Simulation summary

1. AlScN2 [P3m1]: PBEsol computed bandgap energy 3.22 eV
2. beta-GaS [P63/mmc], sheet, 1 layer: PBE0@PBE computed bandgap energy 4.02 eV [lab value: GaS (hexagonal layered, P63/mmc): optical gap 3.02 eV (few layers, film, 2 layers, UV-visible absorption spectroscopy)]
3. (111)-oriented CaCl2 surface [Fm-3m], 7.6 Å film: HSE06@PBE computed bandgap energy 6.47 eV [lab value: bulk CaCl2 (Pnnm): band gap 10.5 eV (single crystal, XPS and quantum yield)]
4. (110)-oriented H4NBr surface [P-43m], 8.4 Å film: r2SCAN computed bandgap energy 4.34 eV
5. CdHgS2 [P3m1], (11-20) surface, 6.2 Å film: PBEsol computed bandgap energy 1.66 eV
6. (100)-oriented NiPt2Co4 surface [C2/m], 12.7 Å film: PBEsol computed bandgap energy 0.00 eV
7. c-BAs: PBEsol computed bandgap energy 1.10 eV [lab value: band gap 1.8 eV (approximate value)]
8. Ga5InTe6 [Cm]: HSE06@PBE computed bandgap energy 1.48 eV
9. MgGeP2 [I-42d]: PBEsol computed bandgap energy 1.39 eV [lab value: MgGeP2 (sphalerite, F-43m): band gap 2.0 eV]
10. GeBi2Te4 [R-3m]: r²SCAN+rVV10 computed bandgap energy 0.71 eV [lab value: band gap 0.2 eV]
11. vacancy-ordered double perovskite TiRb2Cl6 [Fm-3m]: HSE03 computed bandgap energy 3.20 eV
12. HfGeO4 [Cmmm]: r2SCAN computed bandgap energy 2.26 eV